Within r2SCAN+U, V2MnSrNa2O8 [P21/c, monoclinic] is found to have a V/N of 13 Å³/atom. Experiment gives it a volume of 13.29 Å³/atom (293 K, diffraction).

TlZnSm [P63/mmc, hexagonal] was studied in r2SCAN, where its V/N equals 24 Å³/atom.